DFT results

- rhombohedral GeTe [R-3m]: r²SCAN+rVV10 atomic volume 28.5 Å³/atom; vs experimental value: GeTe (Fm-3m): volume = 26.81 Å³/atom (diffraction)
- tetragonal La3B15H2 [I4/mmm]: DFT (r2SCAN) atomic volume 10.2 Å³/atom
- alpha-SnO: r²SCAN+U atomic volume 17.9 Å³/atom; vs experimental value: volume = 17.46 Å³/atom (diffraction)
- orthorhombic SrSnSeS2 [Pnma]: HSE06+D3 atomic volume 22.7 Å³/atom
- Au5InSi [P4/mmm]: DFT (r2SCAN) atomic volume 18.1 Å³/atom
- orthorhombic Ga2SbAs [Pna21]: r²SCAN+rVV10 atomic volume 25.3 Å³/atom
- Mg2Zn2GeSi2As6S [P1]: r²SCANh atomic volume 22.5 Å³/atom
- trigonal Mg5Fe(CO3)6 [P-3]: DFT (r2SCAN) atomic volume 9.3 Å³/atom
- tetragonal BaPdF4 [P42/mmc]: r²SCAN+rVV10 atomic volume 19.8 Å³/atom
- monoclinic CsCuPTe2Se [P21/c]: DFT (r2SCAN) atomic volume 33.6 Å³/atom
- orthorhombic Be4SiAs [Cmmm]: DFT (r2SCAN) atomic volume 14.8 Å³/atom
- RuTeSe [Pca21]: optB86b-vdW atomic volume 20.0 Å³/atom
- cubic Ba4Tc6O19 [I23]: DFT (r2SCAN) atomic volume 14.2 Å³/atom
- triclinic Mg4Zr13O30 [P-1]: DFT (r2SCAN) atomic volume 11.6 Å³/atom
- orthorhombic CaV4O11 [Cmcm]: DFT (r2SCAN) atomic volume 15.4 Å³/atom
- orthorhombic Nb5MoSnTe [Pmm2]: r²SCAN+rVV10 atomic volume 17.9 Å³/atom
- monoclinic LuBO3 [C2/c]: DFT (r2SCAN) atomic volume 11.5 Å³/atom; vs experimental value: LuBO3 (R-3c): volume = 11.31 Å³/atom (diffraction)
- rhombohedral TiNbO2 [R-3m]: DFT (r2SCAN) atomic volume 11.8 Å³/atom
- trigonal Fe5Ge6Te6 [P-3m1]: DFT (r2SCAN) atomic volume 22.9 Å³/atom
- Cu2PaTe3 [Cmcm]: vdW-DF-cx atomic volume 24.6 Å³/atom
- monoclinic CaHf2O5 [P21/c]: hybrid DFT (HSE06) atomic volume 11.1 Å³/atom
- hexagonal LiTaW2ON4 [P-6c2]: DFT (r2SCAN) atomic volume 10.5 Å³/atom
- chalcopyrite ZnGeAs2 [I-42d]: DFT (r2SCAN) atomic volume 22.6 Å³/atom; vs experimental value: volume = 22.40 Å³/atom (diffraction)
- orthorhombic Ba4InO [Cmcm]: vdW-DF3-opt2 atomic volume 36.1 Å³/atom